YCrB$_{2}$O$_{6}$ in R$\bar{3}$
functional: r2SCAN+U+rVV10
formation energy per atom: -2.99 eV per atom

CoBe3 in P4/mmm
functional: r2SCAN meta-GGA
formation energy per atom: -0.18 eV per atom

Al$_{28}$Zr$_{14}$C$_{35}$O in R3, no spin
functional: r2SCAN meta-GGA
formation energy per atom: -0.53 eV per atom

ZnSO$_{4}$ in F$\bar{4}$3m
functional: r2SCAN+rVV10
formation energy per atom: -1.46 eV per atom
lab value: ZnSO4 (Pnma): formation enthalpy -983 kJ/mol (powder, standard thermochemical table)

Ag$_{2}$Mg$_{3}$ in I4/mmm
functional: r2SCAN meta-GGA
formation energy per atom: -0.17 eV per atom

Zr8Ge7WO32 in I-4
functional: HSE06 hybrid DFT
formation energy per atom: -2.64 eV per atom

Zr2Sb2H in P-4m2
functional: r2SCAN+rVV10
formation energy per atom: -0.67 eV per atom

Hf$_{3}$ScN in Pmn2$_{1}$
functional: r2SCAN meta-GGA
formation energy per atom: -0.81 eV per atom

RbLaW2O8 in C2/m
functional: HSE06 hybrid DFT
formation energy per atom: -2.57 eV per atom

Co$_{3}$Sc$_{2}$Si in P6$_{3}$/mmc
functional: r2SCAN+rVV10
formation energy per atom: -0.52 eV per atom

Bi$_{2}$Sr$_{2}$S$_{5}$ in Pnma
functional: r2SCAN meta-GGA
formation energy per atom: -1.30 eV per atom

MgCu$_{2}$SiTeSe$_{3}$ in Cm
functional: r2SCAN+rVV10
formation energy per atom: -0.54 eV per atom

AuHf$_{2}$ in I4/mmm
functional: r2SCAN meta-GGA
formation energy per atom: -0.46 eV per atom

ordered MgGe$_{0.5}$Si$_{0.5}$N$_{2}$ in Pc
functional: r2SCAN meta-GGA
formation energy per atom: -1.05 eV per atom

CuY$_{2}$CsS$_{4}$ in Cmcm
functional: r2SCAN meta-GGA
formation energy per atom: -1.90 eV per atom

FeTaSi in Pnma
functional: r2SCAN meta-GGA
formation energy per atom: -0.53 eV per atom